First-principles data

crystal; space group; case; observed; theory; remark; theoretical bandgap [eV]
InI; Cmcm; at 4 GPa; -; GW (G0W0 from PBEsol); -; 0.77
KNO3-III; -; at 8 GPa; -; GW (G0W0 from PBE); -; 6.66
Hf4SiGe3S4; I-42m; -; -; GGA-PBEsol; -; 0.00
scheelite-type BaWO4; I41/a; -; -; LDA; -; 4.63
Cd2ZnSe3; I-4m2; -; Cd2ZnSe3 (alloy, P63mc): band gap 1.99 eV (295 K, photoluminescence); PBE0@PBE; -; 2.33
antifluorite Na2Se; -; at 1 GPa; -; HSE06@PBE; -; 3.08
Ag2InTi; #225; -; -; rev-vdW-DF2; -; 0.00
antifluorite Li2Te; Fm-3m; +2.4% uniaxial strain along [111]; -; HSE; -; 3.55
AsIn4P3; #121; -; -; AM05; -; 0.40
FLi; #225; +2% uniaxial strain along [001]; unstrained FLi (Fm-3m): band gap 14.2 eV; HSE06@PBE; -; 11.30
Fe2SSe3; #6; -; -; GGA-PBE; -; 0.40
CaF2; Fm-3m; -1% biaxial strain in the (111) plane; unstrained CaF2 (Fm-3m): band gap 12.1 eV (bulk); HSE06@PBE; -; 9.54
N3Na; #12; -; -; HSEsol; -; 5.30
Ag2GaIn; #123; -; -; r²SCAN; -; 0.00
HgNa2Se2; #139; -; -; HSE06@PBE; -; 1.88
GeSi3; #115; -; -; GLLB-SC; -; 0.66
rock-salt CaSe; Fm-3m; -; band gap 3.85 eV; GLLB-SC; -; 3.96
3C-CSi; #216; +1.8% shear strain between [001] and [110]; unstrained CSi (3C, F-43m): band gap 2.2 eV (298 K); GW (G0W0 from PBE); -; 2.12
Au2S; #224; -; -; PBE+D4; -; 2.03
Al2GaP3; #156; -; -; r²SCAN; -; 1.91
rocksalt IRb; #225; at 4 GPa; IRb (rocksalt, Fm-3m) at ambient pressure: band gap 6.1 eV; HSE; -; 5.53
tetragonal F2Zn; -; +1% biaxial strain in the (001) plane; unstrained F2Zn (P42/mnm): band gap 7.0 eV; HSE06@PBE; -; 6.06
cuprite (Cu2O); -; +1.5% uniaxial strain along [001]; unstrained Cu2O (cuprite, Pn-3m): band gap 2.1 eV; HSE03; -; 1.80
rock-salt SrTe; Fm-3m; at 0.5 GPa; SrTe (Fm-3m) at ambient pressure: smallest direct gap 3.6 eV (optical spectroscopy); GW (G0W0 from PBE); -; 2.71
zinc-blende SiGe; F-43m; -1% biaxial strain in the (001) plane; Si0.5Ge0.5 (alloy, amorphous): optical gap 1.43 eV (film, hydrogenated a-Si,Ge:H, about 50 at.% Ge, magnetron sputtered, Tauc plot); GFN1-xTB (tight binding); -; 0.26
O3-NaO2Rh; -; -; band gap 1.8 eV (298 K, UV-vis diffuse reflectance); GW (G0W0 from PBEsol); -; 2.47
Na2HgO2; I4/mmm; -; -; HSE06@PBE; -; 3.09
AlNbRh2; #123; -; -; LDA; -; 0.00
coloradoite (HgTe); -; -; band gap 0 eV (a semimetal, at an unstated temperature); r²SCANh; doubtful: the k-mesh, or the interpolation on it, may be too coarse; 0.30
ZB InP; -; +1% uniaxial strain along [111]; unstrained InP (sphalerite, F-43m): band gap 1.35 eV (at Γ); HSE; -; 1.27
cubic Li3Sb; -; -; band gap 1.25 eV (β); GW (G0W0 from PBE); -; 1.43
GaN2Sc; #115; -; -; HSEsol; -; 3.12